Computed values

Compound, Space group, Case, Theory, Remark, Result, experiment
MoVC2, -, "(10-10) film, about 10 Å thick", HISS, -, calculated E_gap 0.00 eV, -
Ag2Sn, -, "(100) film, about 7 Å thick, with Bi for the outermost Sn", DFT (r2SCAN), doubtful, DOS within ~0.2 eV of EF 0.249 states/eV per atom, -
cubic indium oxide, -, "substitutional Gd on the In site (site 2 of 2), 1 out of 16", hybrid DFT (HSE06), doubtful: it includes the strain energy of another functional's geometry, substitution energy -4.40 eV, -
tetragonal MgMnGe(100) surface, P4/nmm, thickness t = 7.7 Å, DFT-PBEsol, -, workfunction 4.29 eV, -
Mn3SnGe2, P6/mmm, "Pb substituting for Sn, 1 in 6", AM05, -, DOS within ~0.4 eV of EF 0.606 states/eV per atom; spin polarization P close to the Fermi level -15.81 %; net μ_spin per cell 35.08 μB; max. atomic spin moment ms 2.135 μB, -
trigonal Sc3CoAl3Sn2, P31m, -, DFT (LDA), -, DOS within ~0.4 eV of EF 0.464 states/eV per atom, -
GeSiO4, Cmmm, "S substituting for O (next to 2 Ge and 1 Si), 1 in 32", DFT (r2SCAN), -, substitution energy 6.64 eV, -
tetragonal Cs2CuBrCl6(100) surface, I4/mmm, thickness t = 3.7 Å, hybrid DFT (HSE06), -, CBM depth below vacuum 5.66 eV, -
trigonal Sc3Au2Cu, P-3m1, "substitutional Hf on the Sc site (next to 4 Au and 4 Cu), dopant: Hf, 16.7%", DFT (r2SCAN), -, a 4.718 Å; unit-cell parameter c 11.64 Å; ⟨d⟩ from the doped site to its 8 NNs 2.848 Å; ΔV_atom/V_atom -0.017 %, -
monoclinic Pb2HgO2Cl2(110) surface, C2/m, thickness t = 3.7 Å, DFT (r2SCAN), -, ionization potential 5.99 eV, -
ScAu, Pm-3m, "Cd substituting for Sc, 1 in 16", r2SCAN+SOC, doubtful: it includes the strain energy of another functional's geometry, substitution energy 0.79 eV, -
Cd4HgS2Se3, Cm, -, DFT (r2SCAN), -, a 7.405 Å; lattice parameter b 4.275 Å; unit-cell parameter c 17.63 Å, -
CoAg, P-3m1, "Cd substituting for Ag (site 3 of 3), 16.7% Cd", hybrid DFT (HSE06), -, DOS within ~0.4 eV of EF 0.292 states/eV per atom; spin polarization P close to the Fermi level -20.26 %; net μ_spin per cell 12.43 μB; max. atomic spin moment ms 2.302 μB, -
tetragonal ordered ZnSe0.2Te0.8, I-4, -, Stillinger-Weber (force field), -, average volume per atom 27.2 Å³ per atom, -
monoclinic LaAuS2, Pc, -, vdW-DF, -, calculated max. energy gap near EF 1.827 eV; calculated E_gap (HOMO-LUMO) 1.827 eV, -
tetragonal BaFe2Si2, I4/mmm, -, DFT-PBEsol, -, average volume per atom 18.3 Å³ per atom, -
hexagonal Sc4InGeC2, P-6m2, "neutral Ge self-interstitial, 32-atom supercell", optB88-vdW, -, DOS within ~0.4 eV of EF 0.355 states/eV per atom, -
ScHI2, Cmcm, -, TPSS, -, calculated E_gap 2.22 eV, -
rhombohedral HfSnPtSe6, R3, "sheet, 1 layer thick", rVV10, -, ionization potential 5.86 eV, -
Sr2SnO4, P42/ncm, "Mn substituting for Sn, 1 in 4", DFT-PBEsol, -, calculated max. energy gap near EF 1.237 eV; calculated E_gap (HOMO-LUMO) 1.237 eV, "undoped Sr2SnO4 (Cmce): optical gap = 4.6 eV (roughly, at an unstated temperature, by optical absorption)"
trigonal IrGe4, P3121, "substitutional Pd on the Ge site (site 1 of 3), 1 out of 24", DFT (r2SCAN), -, substitution energy -0.19 eV, -
tetragonal ordered Sc0.2Al0.8N, I-4m2, "neutral Al self-interstitial, 50-atom supercell", DFT (LDA), doubtful, net μ_spin per cell 0.000 μB; max. atomic spin moment ms 0.000 μB, -
tetragonal PtAu2, I4/mmm, "neutral vacancy on the Pt sublattice, 27-atom supercell", DFT (r2SCAN), -, average outward movement of the atoms coordinating the defect site -0.051 Å; maximum host-atom displacement Δr_max 0.101 Å, -
monoclinic Ta2PdS6, C2/m, "substitutional Te on the S site (site 2 of 3), 1 out of 18", PET-OMAD-S (machine-learned potential), doubtful: it includes the strain energy of another functional's geometry, substitution energy 0.96 eV, -
tetragonal NpNi2Si2, I4/mmm, "substitutional Al on the Si site, 1 out of 16", DFT-PBEsol, -, a 3.875 Å; unit-cell parameter c 9.644 Å; ⟨d⟩ from the doped site to its 5 NNs 2.369 Å; ΔV_atom/V_atom 0.668 %, -
tetragonal Cs2AgAuCl2Br4, I4/mmm, "substitutional S on the Cl site, 1 out of 8", PET-OMat-S+D3(BJ) (machine-learned potential), -, substitution energy 2.69 eV, -
rhombohedral VMo7, R-3m, "substitutional Nb on the vanadium site, 1 out of 4", PET-OMat-S (machine-learned potential), -, substitution energy 0.14 eV, -
tetragonal LaRuCoB2, I-4m2, "neutral La self-interstitial, 25-atom cell, chemical potentials of the pure elements", hybrid DFT (HSE06), doubtful: it includes the strain energy of another functional's geometry, formation energy E_f 4.45 eV, -
triclinic In2Ga5Sb7, P1, -, optB88-vdW, -, calculated E_gap (HOMO-LUMO) 0.026 eV, -
YAgCu, I4mm, "(110) surface, 10.0 Å film", DFT (r2SCAN), -, ⟨dNN⟩ 2.776 Å; film thickness t from the outermost nuclear positions 7.849 Å; minimum interatomic distance 2.719 Å, -
tetragonal Cu8P(100) surface, I4/mmm, thickness t = 7.6 Å, DFT (r2SCAN), -, DOS within ~0.2 eV of EF 0.232 states/eV per atom, -
tetragonal MnIr2Co, P4/mmm, "substitutional vanadium on the Mn site, 1 out of 8", r2SCAN+rVV10, "doubtful: the run may have ended in a false, metastable or unconverged electronic or spin state", substitution energy -0.94 eV, -